DFT results

formula; space group; case; expt.; method; result
ReIrSi3; Pbcn; -; -; r2SCAN; "shear modulus G 132 GPa; E-modulus 334 GPa"
germanium arsenide (GeAs); P6_3/mmc; -; -; HSE06+D3; total magnetic moment per atom 0.00 μ_B/atom
Y3CN; Imm2; -; -; r2SCAN; total magnetic moment per atom 0.00 μ_B/atom
GaGe2Si4As; R3m; temperature: 300; -; Boltzmann equation in r²SCAN; "isotropic average of the lattice thermal conductivity at 300 K at the r2SCAN level 51.4 W m-1 K-1; κ_lat along the lowest-conductivity axis (T = 300 K, BTE, r²SCAN) 42.80 W m-1 K-1; lattice thermal conductivity anisotropy ratio κ_max/κ_min at 300 K (BTE, r2SCAN) 1.30; mean phonon Γ/ω at 300 K (r2SCAN BTE) 0.34 %; wave-like tunneling fraction of the lattice thermal conductivity at 300 K from the Boltzmann transport equation with r2SCAN 0.56 %"
Sc2SnSe4; R-3m; -; -; Meep, on r²SCAN+rVV10 with the gap of HSE06; "WGP extinction ratio at 365 nm 59.5 dB; pass-axis transmittance of the wire grid at 365 nm 57 %"
LaBe2B2O6F; Pmn2_1; -; -; r²SCAN+rVV10; total magnetic moment per atom 0.00 μ_B/atom
TlGaO2; C2; -; -; r²SCAN+rVV10; decomposition energy (negative if stable) -11 meV/atom
MgP4Te; Pmn2_1; -; -; r²SCAN+rVV10; "shear modulus G 18 GPa; E-modulus 45 GPa"
V2Si2O7; P-1; -; -; r²SCAN+U; "density ρ 3.77 g/cm^3; decomposition energy (negative if stable) 44 meV/atom"
Ba5YO6(131); C2/m; -; -; r2SCAN; workfunction 2.65 eV
NaTiO2; Fd-3m; -; -; r2SCAN; cell volume per atom 10.6 A^3/atom
Au4SiO8; I4_1/a; -; -; r²SCANh; calculated E_gap 1.34 eV
Zn3GeP2Se2; Pm; -; -; r²SCAN+rVV10; compression modulus 75 GPa
OsIr3Al4(100); Im-3m; -; -; PBEsol; workfunction 4.29 eV
CaCoTi2O6; R3; -; -; r²SCAN+U, with HSE06's ε∞; static dielectric constant κ 30.1
LiBeP; R3m; -; LiBeP (anti-PbFCl type, P4/nmm): density 1.98 g/cm³; r2SCAN; "density ρ 2.06 g/cm^3; decomposition energy (negative if stable) 78 meV/atom; E_coh 3.51 eV atom⁻¹"
Ga4Al; I4/m; -; -; PBEsol; "density ρ 5.86 g/cm^3; decomposition energy (negative if stable) 29 meV/atom; electronic DOS g(E_F) 0.39 per eV per atom"
KLi2P9; P1; temperature: 300; -; Boltzmann equation in PET-MAD, on a structure that the potential relaxed and DFT didn't; avg. phonon linewidth/frequency (300 K, BTE, ML potential) 8.15 %
Ga2GeB2O8; P2_1/c; -; -; r2SCAN; compression modulus 193 GPa
ilmenite-type TlSbO3; -; -; TlSbO3 (P6322): volume 17.40 Å³/atom (diffraction); HSE06+D3; cell volume per atom 17.1 A^3/atom
Cr2TiV2O10; P2_1/m; temperature: 300; -; Boltzmann equation in r²SCAN+U; "average frequency-normalised phonon broadening at 300 K from r2SCAN+U Boltzmann transport calculations 1.10 %; wave-like tunneling fraction of the lattice thermal conductivity at 300 K from the Boltzmann transport equation with r2SCAN+U 6.97 %"
nickel dioxide (NiO2); Fd-3m; -; -; r²SCAN+U; "α_V/3 (r2SCAN+U, full QHA, 300 K) 4.8 ppm/°C; proportion of the positive part of the thermal expansion coefficient α at 300 K cancelled by phonons with Grüneisen parameter γ < 0, from r2SCAN with a Hubbard U correction 0.00 %"
La3YGa4O12; R3c; -; -; r2SCAN; static dielectric constant κ 29.8
Ti3Mo4C7; R-3m; spin-orbit: if heavy; -; r2SCAN; "lowest principal value of ρ_e-ph at 300 K from r2SCAN with any correction for spin-orbit interaction 28.34 μΩ·cm; maximum-to-minimum directional resistivity ratio from r2SCAN with any spin-orbit coupling correction 2.19; electrical resistivity due to phonon scattering at 77 K in the Ziman approximation, using r2SCAN with any correction for spin-orbit interaction 1.75 μΩ·cm; phonon-limited TCR at 300 K 0.511 % per K; Drude momentum relaxation time of electrons at 300 K in r2SCAN, with any spin-orbit coupling correction included 25.9 fs; Drude plasma frequency from r2SCAN, SOC-corrected where applicable 2.34 eV"